Compound & Symmetry & System & Method & Remark & Result & measured \\
\hline
Ag2 Al1 Li1 & #225 & fixed LiAg2In cell & PBE+D3(BJ) & - & electronic density of states near the Fermi level (within about 0.2 eV) 0.289 states/eV per atom; mean carrier speed at the Fermi energy 11.86 10⁵ m/s & - \\
PtAs2 (platinum diarsenide) & #164 & P31m symmetry prior to optimization & MACE-MPA-0 (machine-learned potential) & doubtful: it includes the strain energy of another functional's geometry & total energy with respect to the pyrite-type structure 360.3 meV per atom & - \\
Al1 Fe1 O6 Ti2 & #25 & - & vdW-DF-C09 & - & net spin moment 0.55 μB per atom & - \\
Re1 S1 Te1 & #216 & - & r2SCAN meta-GGA & - & calculated energy band gap 0.25 eV & - \\
orthorhombic barium titanate & - & -1.2% equibiaxial strain in (100) & revPBE & - & E_strain 1.387 meV per atom; average in-plane stress (tensile positive) -1.288 GPa & - \\
TiC & P-6m2 & - & TPSS & - & electronic density of states near the Fermi level (within about 0.2 eV) 0.215 states/eV per atom; mean carrier speed at the Fermi energy 2.656 10⁵ m/s & - \\
L12 titanium trialuminide & - & - & r2SCAN meta-GGA & - & mean atomic volume 15.5 Å³/atom & - \\
Bi1 O6 Sb1 Sr1 & #149 & at a pressure of 5 GPa & DFT (PBEsol) & - & relative change in volume ΔV/V0 -5.462 % & - \\
La2FeSiO6 & P-1 & - & PBE+U & - & mean atomic volume 11.7 Å³/atom & - \\
CdSb & P4/mmm & - & DFT (PBEsol) & - & mean atomic volume 27.0 Å³/atom & CdSb (Pbca): volume 28.46 Å³/atom (diffraction) \\
ordered Sn0.75Ge0.25O & #4 & - & r2SCAN meta-GGA & doubtful & hole effective mass mh* harmonically averaged over directions 1.129 m_0 & - \\
In2Ga2SeTe3 & Fmm2 & +2.4% biaxial strain in the (001) plane & PET-OMAD-S (machine-learned potential) & - & lowest Γ-point phonon frequency excluding acoustic modes (imaginary reported as negative) -25.37 cm⁻¹ & - \\